Crystal & Symmetry & System & Functional & Remark & Result & lab value \\
\hline
MgZnO₂ & Pmn2₁, orthorhombic & (001) in-plane biaxial strain of -2% & rigid-ion Morse (force field) & - & volume per atom 11.7 Å³/atom & - \\
In₄NP₃ & R3m, rhombohedral & -1% [1-100] uniaxial strain & DFT-PBE & - & unit-cell parameter a 4.036 angstrom; unit-cell parameter c 39.98 angstrom; density 4.966 g/cc; average distance from each atom to its closest neighbor 2.424 angstrom; minimum first-shell distance around P 2.522 angstrom; longest P bond length in the first coordination shell 2.580 angstrom & - \\
Cd₄SSe₃ & P4/mmm, tetragonal & - & DFT-PBEsol & doubtful & density of electronic states g(E) within roughly 0.2 eV on either side of the Fermi level 0.161 states/eV per atom & - \\
Fe2PtPd3Ni6 & Pmm2 & - & EAM (force field) & without LO-TO splitting & highest-frequency Γ mode without LO–TO splitting 274 cm⁻¹ & - \\
VW & R-3m & - & PW91 & - & calculated energy gap 0.00 eV & - \\
TiZr2NbN4 & Cmmm & on the lattice of HfZr2NbN4 & DFT-PBEsol & - & density of electronic states g(E) within roughly 0.2 eV on either side of the Fermi level 0.438 states/eV per atom & - \\
ZrTiSn₂S₈ & C2/m, monoclinic & - & PET-OMAD-S (machine-learned potential) & - & compression modulus 39 GPa & - \\
TiNbN₂ & P4/mmm, tetragonal & -2% [100] uniaxial strain & DFT-PBE & - & volume per atom 10.2 Å³/atom & - \\
GaAlNAs & Pmm2, orthorhombic & shear strain of +1.8% between the [001] and [100] directions & PET-MAD-S 1.6 (machine-learned potential) & - & strain energy Es 1.299 meV per atom; shear stress τ 1.418 GPa & - \\
hexagonal Rb3Sb & P63/mmc & -4.5% uniaxial strain along [1-100] & MACE-MPA-0 (machine-learned potential) & - & strain energy Es 3.601 meV per atom; uniaxial stress σ (positive in tension) -0.542 GPa & - \\
PdNi & Pmmn, orthorhombic & FM spin arrangement & revPBE & - & net magnetization 0.54 μ_B/atom & - \\
Cd₂SSe & R-3m, rhombohedral & fixed Sn₂SSe cell & DFT-PBE & doubtful & density of electronic states g(E) within roughly 0.2 eV on either side of the Fermi level 0.130 states/eV per atom & - \\
ZrMoS₄ & - & 2D sheet & DFT-PBEsol & - & density of electronic states g(E) within roughly 0.2 eV on either side of the Fermi level 0.574 states/eV per atom & - \\
germanium selenide (GeSe) & - & 2D sheet, biaxially strained in plane by -1.5% & r2SCAN+rVV10 & - & ionisation energy 4.02 eV & - \\
Mo₂GeSi₃ & Amm2, orthorhombic & -0.8% [100] uniaxial strain & DFT-PBE & - & density of electronic states g(E) within roughly 0.2 eV on either side of the Fermi level 0.096 states/eV per atom & - \\
Al₂AsSb & Ima2, orthorhombic & - & DFT-PBE & doubtful: it includes the strain energy of another functional's geometry & ΔE vs. P-4m2 order 3.022 meV per atom & - \\
NaBaZrBiO₆ & F-43m, cubic & - & DFT-r2SCAN & - & volume per atom 14.4 Å³/atom & - \\
Ba₂ZrTiO₆ & P4mm, tetragonal & - & DFT-HSE06 & - & calculated energy gap 3.21 eV & Ba2ZrTiO6 (alloy, Pm-3m): band gap = 3.3 eV (diffuse reflectance) \\
ZnSnO2 & P4mm & - & r2SCAN+rVV10 & doubtful & harmonic mean of the directional hole effective masses 0.986 mₑ & - \\
CsCl-type ScRu & - & +1.5% equibiaxial strain in (001), other strain components zero & CHGNet 0.3.0 (machine-learned potential) & without LO-TO splitting & highest-frequency Γ mode without LO–TO splitting 55 cm⁻¹ & - \\
Sc₃AlO₆ & Cm, monoclinic & - & DFT-PBEsol & - & conduction-band effective mass 1.54 mₑ & - \\
tin disulfide (SnS₂) & Fd-3m, cubic & - & optB88-vdW & - & calculated energy gap 0.99 eV & SnS2 (hexagonal, P-3m1): band gap = 2.3 eV \\
WC-type molybdenum mononitride & - & - & DFT (LDA) & - & volume per atom 9.7 Å³/atom & MoN (P63mc): volume = 10.01 Å³/atom (diffraction) \\
Fe2CoPd & Cmcm & - & DFT-PBE & - & net magnetization 1.85 μ_B/atom & - \\